Simulation summary

formula	space group	case	functional	remark	result	observed
wurtzite ZnTe	P63mc	-3% biaxial strain in the (11-20) plane	HSE06	-	calculated band gap 2.1 eV	ZnTe (P63mc): band gap 2.3 eV (nanostructure, micro-photoluminescence of single nanowires at room temperature)
Gd3Pt2AuIn3	P-62m	lattice parameters set to La3Pt2AuIn3 values	r²SCAN	-	bulk modulus 67 GPa	-
Mo3Co3Cu	R3m	under an applied pressure of 4 GPa	EAM (force field)	-	volume 13 Å³/atom	-
HgN6	P21/c	-1.5% biaxial strain in the (100) plane	rev-vdW-DF2	doubtful	mean electron effective mass 6.30 m_e	-
C5H4N2O2	P21/m	at 4 GPa	HSE06+D3(BJ)	-	calculated band gap 4.2 eV	-
KBaP	F-43m	+1.2% biaxial strain in the (110) plane	r²SCAN	-	mean electron effective mass 0.28 m_e	-
lithium oxide	Pnma	-	MVS	doubtful	hole mass (harmonic mean over directions) 1.578 m_e	-
Pb2Si2CGe3	Cmm2	on the lattice of Sn2Si2CGe3	HSE06	-	calculated band gap 0.0 eV	-